## Li2Ga2Se3S in Cm, #8
DFT (PBEsol) results
mean distance from S to its 4 nearest neighbours: 2.466 Å
mean distance from Se to its 4 nearest neighbours: 2.430 Å

## HfGeO4 in I41/a, (001) surface, 7.8 Å film
DFT (PBEsol) results
ionization energy: 7.58 eV

## zinc blende InP in F-43m, #216
r²SCAN+D3(BJ) results
volume: 25.4 Å³ per atom
experiment: volume 25.41 Å³/atom (diffraction)

## ScAg, (110) film, about 10 Å thick, with Mg for the outermost Sc
DFT (PBEsol) results
mean distance to the nearest neighbour: 2.854 Å
height between the outermost atoms: 7.035 Å
distance from a replaced site to the nearest atom of the rest of the film: 2.905 Å

## ReAg2Cl6 in R-3, sheet, 1 layer
SevenNet-l3i5 (machine-learned potential) results
remark: doubtful: it includes the strain energy of another functional's geometry
formation energy: -0.59 eV per atom

## beryllium cadmium zinc sulfide BeCd3Zn2S6 in P3m1, #156, neutral point defect V_S (site 5 of 6), 36-atom supercell, referenced to the pure elements
MACE-MPA-0 (machine-learned potential) results
formation energy: 2.27 eV

## CsCl-type CsI in Pm-3m, #221, neutral point defect V_I, Cs-rich limit, 32-atom supercell
PET-OMat-S (machine-learned potential) results
formation energy: -0.11 eV

## Na-Tl compound NaTl in Pm-3m, #221
DFT (PBE) results
density of states within about 0.2 eV of the Fermi level: 0.536 states/eV per atom
mean Fermi velocity: 9.779 10⁵ m/s